First-principles data

Within PBEsol, Pt5Pd3 [P4/mmm] is found to have a density of states within about 0.2 eV of the Fermi energy of 1.847 states/eV per atom, a VRH shear modulus G of 68.57 GPa, a VRH Young's modulus of 189.0 GPa, a single-crystal elastic constant C11 of 371.4 GPa, a single-crystal elastic constant C12 of 184.4 GPa and a single-crystal elastic constant C13 of 222.9 GPa.
Within PBEsol, a (11-20) slab of InBiTe2 [R3m] (6.6 Å thick) is found to have a CBM depth below vacuum of 4.03 eV.
Within LDA, a (010) slab of Zr2TiGeO8 [Imm2] (9.9 Å thick) (remark: doubtful: it includes the strain energy of another functional's geometry) is found to have a specific surface energy of 1.02 J m-2.
The point defect Pt_{Ge} in GST-124 [R3m] (site fraction 1/4) was studied in HSE06 (remark: doubtful), where its total spin magnetic moment of the cell equals 2 μ_B and its largest atomic spin magnetic moment equals 0.489 μ_B.
Within PBEsol, a (100) slab of Zr2AgAl [I4/mmm] (4.3 Å thick) is found to have a work function Φ of 3.72 eV.
Within SevenNet-l3i5 (machine-learned potential), dilithium metasilicate [Cmc2_1] is found to have a volume per atom of 10.2 Å³ per atom. Experimentally, it has a volume of 9.83 Å³/atom (298 K, diffraction).
The point defect Sn_{In} (site 1 of 3) in PdIn6 [P4/mmm] (site fraction 1/24) was studied in BEEF-vdW (remark: doubtful: it includes the strain energy of another functional's geometry), where its substitution energy E_sub equals 0.20 eV.
The point defect Cl_{O} (5-fold site) in Rb2Sb2Al2O7 [P-3m1] (site fraction 1/14) was studied in WC, where its total spin magnetic moment of the cell equals 1 μ_B and its largest atomic spin magnetic moment equals 0.594 μ_B.